When La2 Mg1 O6 Sn1 (space group R-3) is calculated with HSE, the calculated bandgap energy is 5.99 eV. We ran HSE on C4 Cr1 Nb3 (space group Pm-3m) and found that its magnetic moment is 0.29 μ_B/atom. We ran HSE on Al4 In1 P4 Sb1 (space group I-4) and found that its highest zone-center phonon frequency of the computed cell is 433.5 cm-1 and its energy of mixing ΔE_mix (reference states: In₅P₄Sb and Al₅P₄Sb, both in space group I-4) is 3.911 meV per atom. When Cu1 Rh2 Sn1 (space group Fm-3m) (at the lattice parameters of Rh₂CuGe) is calculated with rSCAN, the N(E) within ~0.2 eV of EF is 0.329 states/eV per atom and the average band velocity magnitude at EF is 5.992 10⁵ m/s. We ran r²SCAN+D3(BJ) on HfSn3SSe7 (space group P3m1) and found that its electron band mass is 0.49 mₑ. When As1 Ni1 Se1 (space group Pmn2₁) is calculated with r²SCAN, the N(E) within ~0.2 eV of EF is 0.549 states/eV per atom. We ran HSE on Ba2 Br6 Rb1 Tl1 (space group R3) and found that its calculated bandgap energy is 5.25 eV. When LaZr2Ga2 (space group I4/mmm) is calculated with r²SCAN, the N(E) within ~0.2 eV of EF is 1.200 states/eV per atom, the directionally averaged bare plasma frequency is 4.268 eV, the ab-plane unscreened plasma frequency is 3.981 eV, the unscreened plasma frequency along c is 4.791 eV, the direction-averaged resistivity scaling figure of merit (ρ0λ) is 11.18 10⁻¹⁶ Ω m² and the in-plane ρλ product is 11.94 10⁻¹⁶ Ω m². When Hf1 Pd2 Pt1 (space group P4/mmm) is calculated with vdW-DF2, the mean atomic volume is 17.6 Å3/atom. We ran HSE on Gd2 In1 La1 (space group P4/mmm) (remark: not the ground state) and found that its calculated bandgap energy is 0.00 eV. When Ir1 Li1 P1 Sc1 (space group F-43m) is calculated with GGA-PBEsol (remark: doubtful: the gap is so narrow that the bands may be inverted), the electron band mass is 0.18 mₑ. When Ag2ZrCl6 (space group R-3) (-2% biaxial strain in the (0001) plane) is calculated with LDA, the mean atomic volume is 22.0 Å3/atom. When NaCl-type gallium(II) telluride (shear strain of +6.75% between the [001] and [110] directions) is calculated with PET-MAD-S 1.6 (machine-learned potential) (remark: without LO-TO splitting), the highest phonon wavenumber at q = 0 (without LO–TO splitting) is 81 cm-1. Measurements on unstrained GaTe (monoclinic, C2/m) find a highest zone-centre phonon of 283.8 cm⁻¹ (angle-resolved polarized Raman). When As1 Ni5 Si1 (space group P4/mmm) (+0.5% [001] uniaxial strain) is calculated with PET-OMat-S (machine-learned potential), the mean atomic volume is 11.9 Å3/atom. We ran GGA-PBEsol on Al2 S1 Si1 (space group I-42d) and found that its elastic modulus C13 is 52.48 GPa, its elastic modulus C33 is 103.1 GPa, its elastic modulus C44 is 42.68 GPa, its VRH Poisson's ratio is 0.293, its polycrystalline longitudinal elastic wave velocity vl is 7.168 km/s and its speed of sound (shear waves, polycrystal) is 3.879 km/s. When Ga3 Mg3 O14 Si2 Ta1 (space group P321) is calculated with GGA-PBEsol (remark: doubtful), the hole effective mass (harmonic mean over directions) is 5.789 mₑ. When Ga1 Mn1 (space group P2₁3) (at the lattice parameters of MnSi) is calculated with r²SCAN, the magnetic moment is 1.36 μ_B/atom. When Ge2 Lu1 Nb1 O8 (space group I-4) is calculated with GGA-PBEsol (remark: without LO-TO splitting), the highest phonon wavenumber at q = 0 (without LO–TO splitting) is 765 cm-1. We ran LDA on HfTiTa2Ge2 (space group P4mm) and found that its calculated bandgap energy is 0.00 eV. When Ta2VMo3 (space group P4/mmm) is calculated with PET-OMat-S (machine-learned potential), the Voigt–Reuss–Hill shear modulus is 51.32 GPa, the Young's modulus (Voigt–Reuss–Hill average) is 142.8 GPa, the elastic modulus C11 is 336.9 GPa, the elastic modulus C12 is 159.5 GPa, the elastic modulus C13 is 159.4 GPa and the elastic modulus C33 is 337.5 GPa. We ran PBEsol+SOC on Cu2 Mn1 Se4 Zr1 (space group Fmm2) and found that its maximum atom-resolved spin moment is 4.044 Bohr magnetons and its largest orbital moment magnitude on any atom is 0.016 Bohr magnetons. We ran GGA-PBEsol on Pd (space group Fm-3m) (-0.75% biaxial strain in the (111) plane) and found that its mean atomic volume is 14.5 Å3/atom. In experiments on unstrained Pd (Fm-3m), the volume is 14.75 Å³/atom (diffraction). When Sc2O2ClBr (space group P4mm) is calculated with HSE (remark: doubtful), the hole effective mass (harmonic mean over directions) is 0.953 mₑ. When InAl2N3 (space group I-4m2) (at 10 GPa) is calculated with GGA-PBEsol, the minimum optical phonon frequency ω_min at the Γ point (imaginary modes negative) is 152.6 cm-1, the direction-averaged lattice contribution to the thermal conductivity at room temperature is 104.2 W/mK, the basal-plane (⊥ c) lattice thermal conductivity at room temperature is 130.3 W/mK and the directionally averaged lattice thermal conductivity at room temperature without isotope scattering is 105.0 W/mK. When Al3 Ba1 Mg1 (space group F222) is calculated with HSEsol, the N(E) within ~0.4 eV of EF is 0.297 states/eV per atom and the highest zone-center phonon frequency of the computed cell is 337.1 cm-1. When Cu2 Pb1 Te3 (space group Imm2) is calculated with HSE, the E_f is -0.18 eV atom⁻¹. When La4 S3 Se3 (space group Pmc2₁) is calculated with HISS, the speed of sound (shear waves, polycrystal) is 2.393 km/s and the Debye temperature (elastic) is 266.2 K. We ran WC on L12 PtNi₃ ((001) biaxial strain, ε = +0.5%) and found that its N(E) within ~0.2 eV of EF is 1.637 states/eV per atom, its average band velocity magnitude at EF is 2.539 10⁵ m/s, its near-EF spin polarization is -63.05 % and its maximum atom-resolved spin moment is 0.720 Bohr magnetons. When GaAl2B2As5 (space group R3m) is calculated with GGA-PBEsol (remark: doubtful: the gap is so narrow that the bands may be inverted), the hole effective mass (harmonic mean over directions) is 0.203 mₑ. We ran HSE on Hg2 In3 Li3 Te8 (space group P-4) and found that its E_f is -0.65 eV atom⁻¹. We ran HSE on Ba2 Bi2 Mg2 O1 (space group P6₃/mmc) and found that its calculated bandgap energy is 1.26 eV. When Al3 Mg1 Zn2 (space group Cmmm) is calculated with HSE, the minimum optical phonon frequency ω_min at the Γ point (imaginary modes negative) is 93.74 cm-1.